Computed values

PET-OMat-S (machine-learned potential) gives TiVMo2N4 (P-6m2, No. 187) (superlattice with a 1 + 1 repeat) a Voigt–Reuss–Hill shear modulus of 198.1 GPa, a VRH Young's modulus of 495.9 GPa, an elastic stiffness c11 of 587.5 GPa, an elastic stiffness c12 of 196.9 GPa, an elastic stiffness c13 of 183.7 GPa and an elastic stiffness c33 of 701.4 GPa. PET-OMat-S (machine-learned potential) predicts that Ag2YInTe4 (I-4, No. 82) (superlattice with a 1 + 1 repeat) has a Voigt–Reuss–Hill shear modulus of 7.65 GPa, a VRH Young's modulus of 21.37 GPa, a maximum phonon frequency at Γ (simulation cell) of 173.7 cm-1, a polycrystalline Poisson's ratio ν (Hill average) of 0.396, a speed of sound (longitudinal, polycrystalline) of 2.897 km/s and a transverse acoustic velocity v_T in polycrystalline form of 1.200 km/s. PET-OMat-S (machine-learned potential) predicts that NiIr (Pmmm, No. 47) (superlattice with a 3 + 3 repeat) has a Voigt–Reuss–Hill shear modulus of 119.0 GPa, a VRH Young's modulus of 309.5 GPa, a polycrystalline Poisson's ratio ν (Hill average) of 0.301, a speed of sound (longitudinal, polycrystalline) of 5.078 km/s, a transverse acoustic velocity v_T in polycrystalline form of 2.710 km/s and a Θ_D (elastic) of 384.7 K. MACE-MPA-0+D3(BJ) (machine-learned potential) predicts that In2Ga2Sb3As (Pm, No. 6) (superlattice with a 2 + 2 repeat) has a Voigt–Reuss–Hill shear modulus of 21.28 GPa and a VRH Young's modulus of 55.90 GPa. SevenNet-0 (machine-learned potential) predicts that CoCuIn (P3m1, No. 156) has a Voigt–Reuss–Hill shear modulus of 40.24 GPa, a VRH Young's modulus of 110.0 GPa, an elastic stiffness c11 of 232.1 GPa, an elastic stiffness c12 of 163.5 GPa, an elastic stiffness c13 of 76.17 GPa and an elastic stiffness c33 of 186.3 GPa. PBE+D3(BJ) gives WS2 (P63/mmc, No. 194) a Voigt–Reuss–Hill shear modulus of 49.59 GPa, a VRH Young's modulus of 119.0 GPa, an elastic stiffness c11 of 253.9 GPa, an elastic stiffness c12 of 53.38 GPa, an elastic stiffness c13 of 10.94 GPa and an elastic stiffness c33 of 67.41 GPa. Experimentally, WS2 (P63/mmc) has a Young's modulus of 302.4 GPa (monolayer). PET-OMat-S (machine-learned potential) predicts that PdNiGeSi (Pm) has a Voigt–Reuss–Hill shear modulus of 51.65 GPa, a VRH Young's modulus of 137.4 GPa, a polycrystalline Poisson's ratio ν (Hill average) of 0.330, a speed of sound (longitudinal, polycrystalline) of 5.150 km/s, a transverse acoustic velocity v_T in polycrystalline form of 2.592 km/s and a Θ_D (elastic) of 356.1 K. PET-OMAD-S (machine-learned potential) gives GaAs a Voigt–Reuss–Hill shear modulus of 37.44 GPa, a VRH Young's modulus of 93.90 GPa, an elastic stiffness c11 of 96.98 GPa, an elastic stiffness c12 of 46.94 GPa, an elastic stiffness c44 of 49.05 GPa and a polycrystalline Poisson's ratio ν (Hill average) of 0.254. As measured, GaAs (F-43m) has a shear modulus of 46.6 GPa, a Young's modulus of 117 GPa, a C11 of 118.8 GPa (single crystal, 298 K, adiabatic), a C12 of 53.8 GPa (zinc blende, 300 K), a C44 of 59.5 GPa (cubic) and a Poisson's ratio of 0.244 (isotropic average of measured elastic constants). PET-MAD-S 1.6 (machine-learned potential) predicts that HfZrTi2Ge4 (Pmm2, No. 25) (superlattice with a 1 + 1 repeat) has a Voigt–Reuss–Hill shear modulus of 34.32 GPa and a VRH Young's modulus of 93.49 GPa. PET-OMat-S (machine-learned potential) predicts that CoPt2Ni (Pmmm, No. 47) has a Voigt–Reuss–Hill shear modulus of 94.02 GPa, a VRH Young's modulus of 242.0 GPa, a maximum phonon frequency at Γ (simulation cell) of 224.7 cm-1, a polycrystalline Poisson's ratio ν (Hill average) of 0.287, a speed of sound (longitudinal, polycrystalline) of 4.469 km/s and a transverse acoustic velocity v_T in polycrystalline form of 2.442 km/s. PET-OMat-S (machine-learned potential) gives RuNiSi2 (Pmn21, No. 31) a Voigt–Reuss–Hill shear modulus of 96.60 GPa, a VRH Young's modulus of 247.8 GPa and a maximum phonon frequency at Γ (simulation cell) of 469.4 cm-1. PET-OMat-S (machine-learned potential) predicts that Ti2CoCu (P4/nmm, No. 129) has a Voigt–Reuss–Hill shear modulus of 61.49 GPa, a VRH Young's modulus of 160.8 GPa, an elastic stiffness c11 of 202.4 GPa, an elastic stiffness c12 of 111.7 GPa, an elastic stiffness c13 of 109.3 GPa and an elastic stiffness c33 of 187.9 GPa. PET-OMAD-S (machine-learned potential) gives KSnSb (P63mc, No. 186) a Voigt–Reuss–Hill shear modulus of 12.64 GPa, a VRH Young's modulus of 31.84 GPa, an elastic stiffness c11 of 40.21 GPa, an elastic stiffness c12 of 15.26 GPa, an elastic stiffness c13 of 13.92 GPa and an elastic stiffness c33 of 32.85 GPa. PET-MAD-S 1.6 (machine-learned potential) gives In2GaAlSb2As2 (P-4m2, No. 115) (superlattice with a 4 + 4 repeat) a Voigt–Reuss–Hill shear modulus of 27.39 GPa, a VRH Young's modulus of 70.04 GPa, an elastic stiffness c11 of 94.96 GPa, an elastic stiffness c12 of 23.22 GPa, an elastic stiffness c13 of 39.88 GPa and an elastic stiffness c33 of 78.13 GPa. r²SCAN predicts that Th2N2BrCl (P4mm) (1 + 1 superlattice) has a Voigt–Reuss–Hill shear modulus of 39.19 GPa, a VRH Young's modulus of 97.61 GPa, a polycrystalline Poisson's ratio ν (Hill average) of 0.245, a speed of sound (longitudinal, polycrystalline) of 3.777 km/s, a transverse acoustic velocity v_T in polycrystalline form of 2.194 km/s and a Θ_D (elastic) of 264.2 K. SevenNet-0 (machine-learned potential) predicts that ordered TaAs0.5P0.5 (Imm2, No. 44) has a Voigt–Reuss–Hill shear modulus of 59.54 GPa, a VRH Young's modulus of 160.5 GPa and a maximum phonon frequency at Γ (simulation cell) of 331.2 cm-1. MACE-MPA-0 (machine-learned potential) predicts that NbWRe (Cmme, No. 67) (superlattice with a 2 + 2 repeat) has a Voigt–Reuss–Hill shear modulus of 128.8 GPa, a VRH Young's modulus of 343.5 GPa, a polycrystalline Poisson's ratio ν (Hill average) of 0.334, a speed of sound (longitudinal, polycrystalline) of 5.733 km/s, a transverse acoustic velocity v_T in polycrystalline form of 2.862 km/s and a Θ_D (elastic) of 377.0 K. PET-MAD-S 1.6+D3(BJ) (machine-learned potential) gives Cd2Zn2S3Te (Pmm2) a Voigt–Reuss–Hill shear modulus of 22.02 GPa and a VRH Young's modulus of 59.01 GPa. LDA gives HfSeS (P3m1, No. 156) (superlattice with a 1 + 1 repeat) a Voigt–Reuss–Hill shear modulus of 28.61 GPa, a VRH Young's modulus of 69.25 GPa and a polycrystalline Poisson's ratio ν (Hill average) of 0.210. PET-OMAD-S (machine-learned potential) predicts that BaSrPt2As2 (P-3m1, No. 164) (superlattice with a 1 + 1 repeat) has a Voigt–Reuss–Hill shear modulus of 25.29 GPa, a VRH Young's modulus of 67.93 GPa and a maximum phonon frequency at Γ (simulation cell) of 213.1 cm-1. GGA-PBE predicts that CaH2 (Fm-3m, No. 225) has a Voigt–Reuss–Hill shear modulus of 32.17 GPa, a VRH Young's modulus of 77.24 GPa, an elastic stiffness c11 of 92.82 GPa, an elastic stiffness c12 of 18.09 GPa, an elastic stiffness c44 of 29.10 GPa and a polycrystalline Poisson's ratio ν (Hill average) of 0.201. PET-OMAD-S (machine-learned potential) predicts that ordered Sc0.5In0.5N (P3m1, No. 156) (superlattice with a 1 + 1 repeat) has a Voigt–Reuss–Hill shear modulus of 46.79 GPa, a VRH Young's modulus of 126.2 GPa, a maximum phonon frequency at Γ (simulation cell) of 575.9 cm-1, a polycrystalline Poisson's ratio ν (Hill average) of 0.349, a speed of sound (longitudinal, polycrystalline) of 6.184 km/s and a transverse acoustic velocity v_T in polycrystalline form of 2.977 km/s. GGA-PBE predicts that zinc-blende Si0.5Ge0.5 (F-43m, No. 216) (superlattice with a 1 + 1 repeat) has a Voigt–Reuss–Hill shear modulus of 55.30 GPa and a VRH Young's modulus of 133.1 GPa. PET-OMat-S (machine-learned potential) gives AgPb (P4/nmm, No. 129) (superlattice with a 2 + 2 repeat) a Voigt–Reuss–Hill shear modulus of 14.50 GPa, a VRH Young's modulus of 39.67 GPa, a polycrystalline Poisson's ratio ν (Hill average) of 0.367, a speed of sound (longitudinal, polycrystalline) of 2.550 km/s, a transverse acoustic velocity v_T in polycrystalline form of 1.167 km/s and a Θ_D (elastic) of 134.7 K. PET-OMat-S (machine-learned potential) predicts that Co2AgZn (C2/m, No. 12) has a Voigt–Reuss–Hill shear modulus of 42.30 GPa, a VRH Young's modulus of 114.5 GPa and a maximum phonon frequency at Γ (simulation cell) of 240.9 cm-1. GGA-PBE predicts that ordered Ba0.5Sr0.5Cl2 (P4/mmm, No. 123) (superlattice with a 1 + 1 repeat) has a Voigt–Reuss–Hill shear modulus of 12.11 GPa, a VRH Young's modulus of 32.26 GPa, a polycrystalline Poisson's ratio ν (Hill average) of 0.332, a speed of sound (longitudinal, polycrystalline) of 3.850 km/s, a transverse acoustic velocity v_T in polycrystalline form of 1.931 km/s and a Θ_D (elastic) of 204.7 K. EAM (force field) gives Ta4MoWCo2 (P4/nmm, No. 129) (superlattice with a 2 + 2 repeat) a Voigt–Reuss–Hill shear modulus of 51.74 GPa and a VRH Young's modulus of 140.8 GPa. SevenNet-l3i5 (machine-learned potential) predicts that TiVGe2Si2 (F222, No. 22) (superlattice with a 1 + 1 repeat) has a Voigt–Reuss–Hill shear modulus of 71.50 GPa, a VRH Young's modulus of 182.4 GPa and a maximum phonon frequency at Γ (simulation cell) of 392.6 cm-1. MACE-MPA-0 (machine-learned potential) predicts that Hf2GeSiO8 (I-4, No. 82) has a Voigt–Reuss–Hill shear modulus of 96.48 GPa, a VRH Young's modulus of 253.0 GPa, an elastic stiffness c11 of 411.3 GPa, an elastic stiffness c12 of 168.2 GPa, an elastic stiffness c13 of 140.2 GPa and an elastic stiffness c33 of 312.1 GPa. PET-OMAD-S (machine-learned potential) predicts that K2SnGeSb2 (P3m1, No. 156) (superlattice with a 1 + 1 repeat) has a Voigt–Reuss–Hill shear modulus of 13.55 GPa, a VRH Young's modulus of 34.03 GPa, a maximum phonon frequency at Γ (simulation cell) of 200.3 cm-1, a polycrystalline Poisson's ratio ν (Hill average) of 0.256, a speed of sound (longitudinal, polycrystalline) of 3.118 km/s and a transverse acoustic velocity v_T in polycrystalline form of 1.786 km/s. SevenNet-0 (machine-learned potential) gives FeCo2Ni (P3m1) a Voigt–Reuss–Hill shear modulus of 85.02 GPa, a VRH Young's modulus of 221.8 GPa, an elastic stiffness c11 of 277.5 GPa, an elastic stiffness c12 of 141.4 GPa, an elastic stiffness c13 of 100.8 GPa and an elastic stiffness c33 of 485.5 GPa. PET-MAD-S 1.6 (machine-learned potential) gives NbWAl10 (P321) (2 + 2 superlattice) a Voigt–Reuss–Hill shear modulus of 67.02 GPa, a VRH Young's modulus of 167.7 GPa, a polycrystalline Poisson's ratio ν (Hill average) of 0.251, a speed of sound (longitudinal, polycrystalline) of 6.431 km/s, a transverse acoustic velocity v_T in polycrystalline form of 3.708 km/s and a Θ_D (elastic) of 491.4 K.